First-principles data

1. Ga2O (space group P6_3mc): DFT (PBEsol) (remark: without LO-TO splitting) highest Γ-point phonon frequency 466 cm-1
2. AlMgSn2Y (space group P3m1): HSE06 hybrid DFT mean density of states in a window of roughly ±0.2 eV centred on E_F 0.138 states/eV per atom, G_Hill 32.00 GPa, Hill-averaged Young's modulus 80.90 GPa, elastic constant C11 103.3 GPa, elastic constant C12 41.66 GPa, elastic constant C13 32.20 GPa
3. rhombohedral Bi2Te3 (space group R-3m), under 6 GPa: r²SCAN+D3(BJ) lowest optical phonon frequency at Γ (imaginary shown as negative) 49.43 cm-1, isotropic average of the lattice thermal conductivity tensor at room temperature 4.079 W m⁻¹ K⁻¹, lattice thermal conductivity perpendicular to the c axis at room temperature 4.084 W m⁻¹ K⁻¹, c-axis κ_lat at room temperature 4.069 W m⁻¹ K⁻¹, average lattice thermal conductivity of the isotopically pure crystal at room temperature 4.124 W m⁻¹ K⁻¹ [lab value: Bi2Te3 (R-3m): thermal conductivity = 2 W/(m K) (single crystal, 2.3e+19 carriers per cm³, in the basal plane, 300 K, n-type); Bi2Te3 (R-3m) at ambient pressure: thermal conductivity = 1.5 W/(m K) (298 K, approximate); Bi2Te3 (rhombohedral, R-3m) at ambient pressure: thermal conductivity = 0.7 W/(m K) (along c, approximate value)]
4. O5SiW (space group C2/c): HSE06 hybrid DFT formation energy from the elements -2.39 eV per atom
5. MgNi2Si2Y (space group P-3m1): SCAN computed energy gap 0.00 eV
6. Ga2N2NbZr3 (space group P3m1), at the lattice parameters of Ti3NbGa2N2: r2SCAN meta-GGA (remark: without LO-TO splitting) highest Γ-point phonon frequency 651 cm-1
7. KGaO2 (space group P63/mmc): r2SCAN meta-GGA mass density 4.857 g/cm³, average nearest-neighbor distance ⟨d_NN⟩ 2.188 Å, length of lattice vector a 3.044 Å, c-axis length 12.00 Å, mean distance between the gallium site and the 6 closest atoms 2.038 Å [lab value: KGaO2 (Pbca): density = 3.78 g/cm³]
8. LiAgZnBr4 (space group I-4): optB88-vdW volume per atom 28.2 Å^3/atom
9. BeFH (space group I2_12_12_1), under biaxial strain of -3% in the (100) plane: HSE06 hybrid DFT computed energy gap 8.15 eV
10. AlLiO8S2 (space group C2/m): DFT (PBEsol) formation energy from the elements -1.94 eV per atom
11. Rh2Ru4TaW (space group P4/mmm): r2SCAN meta-GGA mass density 14.18 g/cm³, average nearest-neighbor distance ⟨d_NN⟩ 2.684 Å, length of lattice vector a 5.443 Å, c-axis length 3.854 Å, mean distance between the tungsten site and the 12 closest atoms 2.701 Å
12. BiTe (space group Fm-3m): DFT-LDA volume per atom 31.9 Å^3/atom [lab value: volume = 33.85 Å³/atom (diffraction)]
13. BaFNaS (space group P4/nmm), uniaxially strained by +3.6% along [001]: HSE06 hybrid DFT computed energy gap 4.24 eV
14. As2CCa (space group R-3m): r2SCAN meta-GGA formation energy from the elements 0.10 eV per atom
15. Al5BiP3Sb (space group R3m), +5.4% [1-100]/[0001] shear strain: DFT (PBEsol) computed energy gap 0.00 eV
16. LiLuNiSn (space group F-43m), +2% biaxial strain in the (001) plane, other dimensions held: mBJ computed minimum direct band gap 0.759 eV
17. Cl2INa (space group C2/c): DFT (PBEsol) ε(0) 9.7
18. AuB2Zr2 (space group Cmmm): r²SCAN+SOC volume per atom 14.2 Å^3/atom
19. tetragonal BaO2 (space group I4/mmm), uniaxially strained by -0.75% along [110]: r2SCAN meta-GGA (remark: without LO-TO splitting) highest Γ-point phonon frequency 910 cm-1 [lab value: unstrained BaO2 (I4/mmm): highest zone-centre phonon = 843 cm⁻¹ (powder, Raman)]
20. CdNaO4P (space group I-4), under biaxial strain of +3% in the (100) plane, other dimensions fixed: MACE-MPA-0 (machine-learned potential) energy difference ΔE with respect to the unstrained lattice 8.897 meV atom⁻¹, direction-averaged in-plane stress σ_ip (positive for tension) 2.780 GPa
21. F6Na2Te (space group P-31m): DD-RSH-CAM computed minimum direct band gap 8.161 eV
22. InAlN2 (space group P3m1), at 4 GPa: DFT (PBEsol) (remark: without LO-TO splitting) highest Γ-point phonon frequency 731 cm-1
23. AlNi4Sb (space group F-43m): r2SCAN meta-GGA mass density 8.334 g/cm³, average nearest-neighbor distance ⟨d_NN⟩ 2.511 Å, length of lattice vector a 6.736 Å, mean distance between the aluminum site and the 16 closest atoms 2.823 Å
24. I4PbTl2 (space group C2/m): N12 formation energy from the elements -0.62 eV per atom